{"formula": "LiCo(CN₂)₂", "sg": "Pnnm", "xc": "r2SCAN", "volume per atom [Å3/atom]": 9.3}
{"formula": "Zr₆MoSb₂", "sg": "P6̄2m", "xc": "r2SCAN", "volume per atom [Å3/atom]": 22.0}
{"formula": "TlAgCd2S4", "sg": "I-4", "xc": "r²SCAN+rVV10", "volume per atom [Å3/atom]": 25.1}
{"formula": "RbLaTiO4", "sg": "P4/nmm", "xc": "r²SCAN+rVV10", "volume per atom [Å3/atom]": 14.6}
{"formula": "Bi₂AlS₄Cl", "sg": "C2/m", "xc": "HSE06+D3", "volume per atom [Å3/atom]": 20.9}
{"formula": "LaMnO4", "sg": "I41/amd", "xc": "PBE", "volume per atom [Å3/atom]": 15.2}
{"formula": "Ni₃BiSbSe₂", "sg": "R3̄m", "xc": "r2SCAN", "volume per atom [Å3/atom]": 18.7}
{"formula": "Ba₂Sr₂Nb₂O₉", "sg": "P3̄m1", "xc": "r²SCANh", "volume per atom [Å3/atom]": 15.3}
{"formula": "GdRe₄GeB", "sg": "Cmmm", "xc": "r2SCAN", "volume per atom [Å3/atom]": 15.5}
{"formula": "HgCmF₅", "sg": "P6₃/mmc", "xc": "r2SCAN", "volume per atom [Å3/atom]": 13.7}
{"formula": "Na₂InSbS₄", "sg": "R3̄m", "xc": "r2SCAN", "volume per atom [Å3/atom]": 21.9}
{"formula": "orthorhombic SrSnO3", "sg": "Pnma", "xc": "r2SCAN", "volume per atom [Å3/atom]": 13.3, "observed": "volume 13.07 Å³/atom (diffraction)"}
{"formula": "Al₃BC", "sg": "R3m", "xc": "r2SCAN", "volume per atom [Å3/atom]": 12.2}
{"formula": "Ba₂FeOsO₆", "sg": "Fm3̄m", "xc": "r2SCAN", "volume per atom [Å3/atom]": 13.0}
{"formula": "SrEuN", "sg": "R3m", "xc": "r²SCAN+rVV10", "volume per atom [Å3/atom]": 26.8}
{"formula": "caesium aluminate", "sg": "P2/m", "xc": "r2SCAN", "volume per atom [Å3/atom]": 17.6, "observed": "CsAlO2 (Fd-3m): volume 16.60 Å³/atom (diffraction)"}
{"formula": "BaCaSb", "sg": "P-62m", "xc": "r²SCAN+rVV10", "volume per atom [Å3/atom]": 36.4}
{"formula": "Sr₉P₅N₁₂", "sg": "C2/m", "xc": "HSE06", "volume per atom [Å3/atom]": 16.0}
{"formula": "TlFeS2", "sg": "Cc", "xc": "r2SCAN", "volume per atom [Å3/atom]": 24.8, "observed": "TlFeS2 (C2/m): volume 23.69 Å³/atom (diffraction)"}
{"formula": "CaPm2Al2O7", "sg": "I4/mmm", "xc": "r2SCAN", "volume per atom [Å3/atom]": 11.3}
{"formula": "FeV2S4", "sg": "C2/m", "xc": "r2SCAN", "volume per atom [Å3/atom]": 16.6}
{"formula": "YbLu2Te4", "sg": "R-3m", "xc": "r²SCAN+rVV10", "volume per atom [Å3/atom]": 32.1}
{"formula": "strontium nitride iodide", "sg": "R3̄m", "xc": "r2SCAN", "volume per atom [Å3/atom]": 27.1, "observed": "volume 26.69 Å³/atom (150 K, diffraction)"}
{"formula": "Rb₄OBr₂", "sg": "I4/mmm", "xc": "PBE", "volume per atom [Å3/atom]": 38.3, "observed": "volume 36.52 Å³/atom (diffraction)"}
{"formula": "Na₇Pd₃Pb₅", "sg": "P31m", "xc": "r2SCAN", "volume per atom [Å3/atom]": 26.9}
{"formula": "RbCr₂Cl₅", "sg": "P4/mmm", "xc": "PBE", "volume per atom [Å3/atom]": 34.0}
{"formula": "strontium hafnium oxide", "sg": "R3̄c", "xc": "PBE", "volume per atom [Å3/atom]": 14.0}
{"formula": "Mn₃O₂F₂", "sg": "Imma", "xc": "r²SCAN+U", "volume per atom [Å3/atom]": 12.9}
{"formula": "KMn₄AsSe₃", "sg": "Cmcm", "xc": "r2SCAN", "volume per atom [Å3/atom]": 27.4}
{"formula": "BaSi", "sg": "Cmcm", "xc": "r2SCAN", "volume per atom [Å3/atom]": 31.6, "observed": "volume 30.97 Å³/atom (diffraction)"}
{"formula": "Ba₃SrCuO₅", "sg": "Imm2", "xc": "r2SCAN", "volume per atom [Å3/atom]": 18.0}
{"formula": "Ca₆PtPbN₂", "sg": "Fm3̄m", "xc": "r2SCAN", "volume per atom [Å3/atom]": 22.4}